- β-Sr2SiO4: HSE06 a-axis lattice constant 5.694 Å, unit-cell parameter b 7.086 Å, unit-cell parameter c 11.01 Å, lattice parameter β (conventional cell) 117.7 deg; vs observed: a = 5.661, b = 7.081 Å (298 K, synchrotron powder X-ray diffraction, on the paper's own axes)
- Zn2Ni2Ge in P-3m1: r2SCAN mean density of states in a window of roughly ±0.2 eV centred on E_F 0.416 states/eV per atom
- (100)-oriented SnIrSe surface in P21/c, 11.8 Å thick film: optB86b-vdW (remark: doubtful: it includes the strain energy of another functional's geometry) E_surf 1.31 J/m²
- SnIn3Pd12 in P4/mmm, neutral vacancy on the indium sublattice (V_In) (site 1 of 2), 32-atom simulation cell: r2SCAN average outward breathing displacement of the defect's nearest neighbours -0.041 Å, maximum displacement of a host atom from its unrelaxed position 0.081 Å
- (110)-oriented AuRu2Y3 surface in P4/mmm, 7.2 Å thick film: HSE06 theoretical band gap 0.00 eV
- AlCr4AgS8 in F-43m, neutral vacancy on the chromium sublattice (V_Cr), 28-atom simulation cell: HSE06 (remark: not the ground state) theoretical E_LUMO − E_HOMO 0.595 eV, total spin moment per cell 18 Bohr magnetons, largest on-site spin moment 3.081 Bohr magnetons
- Sn4Bi2P in R-3m, neutral Sn interstitial, 28-atom cell, from the pure elements: r2SCAN (remark: doubtful) defect formation enthalpy ΔH_f 1.20 eV
- Sn3Cu4Au in Pmm2: GAM mean density of states in a window of roughly ±0.4 eV centred on E_F 0.403 states/eV per atom
- CdSnBi2 in I-42d, neutral Cd vacancy, 32-atom cell: PBEsol (remark: doubtful) mean density of states in a window of roughly ±0.4 eV centred on E_F 0.362 states/eV per atom
- ordered In4.5Ga0.5Sn in P4/mmm, neutral gallium self-interstitial (Ga_i), relative to the pure elements, supercell of 24 atoms: PBEsol (remark: doubtful: a label or description may not fit the structure that was computed) defect formation enthalpy ΔH_f 0.33 eV
- Ni3Cu7 in C2/m, (010) surface, 5.3 Å film: r2SCAN+rVV10 work function φ 4.91 eV
- MnBa2O3 in C2/c, fluorine at the oxygen position (F_O) (site 2 of 4), substituted fraction x = 1/12: r2SCAN+rVV10 (remark: not the ground state) total spin moment per cell 19 Bohr magnetons, largest on-site spin moment 3.979 Bohr magnetons
- Co3PdNi2 in P3m1, (11-20) surface, 7.6 Å film: SOGGA mean density of states in a window of roughly ±0.2 eV centred on E_F 1.202 states/eV per atom, spin polarization around the Fermi energy -75.01 %, largest on-site spin moment 1.976 Bohr magnetons
- AgLiSrO2 in P-4m2: HSE06 theoretical band gap 3.07 eV
- TiZnO3 in P-1: TM theoretical band gap 3.40 eV; vs observed: TiZnO3 (R-3): band gap = 3.1 eV
- Zn8Mg2Se2Te3S5 in Pm: SevenNet-l3i5 (machine-learned potential) average volume per atom 24.2 Å3/atom
- (11-20)-oriented GaZnTi surface in P-6m2, 12.5 Å thick film: HSE06 work function φ 4.67 eV
- SnZrSe4 in C2/m: r2SCAN+D3(BJ) formation energy per atom -0.95 eV atom⁻¹
- (11-20)-oriented RbCsHCl surface in R3m, 4.5 Å thick film: HSE06 theoretical min. direct gap 3.711 eV
- AgCu2Au in P4/mmm: HSE06 mean density of states in a window of roughly ±0.4 eV centred on E_F 0.226 states/eV per atom
- Cu2Tl2GeTe4 in Fmm2: r2SCAN (remark: doubtful: the gap is so narrow that the bands may be crossed or inverted) theoretical min. direct gap 0.242 eV
- (010)-oriented V2TiHfO8 surface in Cmmm, 9.9 Å thick film: r2SCAN mean density of states in a window of roughly ±0.2 eV centred on E_F 0.221 states/eV per atom, spin polarization around the Fermi energy 100 %, largest on-site spin moment 1.113 Bohr magnetons
- (001)-oriented Al6Fe5 surface in Immm, 5.9 Å thick film: PBEsol+DMFT maximum long-time d-shell magnetic moment in the paramagnetic phase 2.010 Bohr magnetons, max. instantaneous d moment 2.360 Bohr magnetons
- (100)-oriented MnCoCaGe2 surface in I-4m2, 7.9 Å thick film: GAM net spin moment 0.67 μB per atom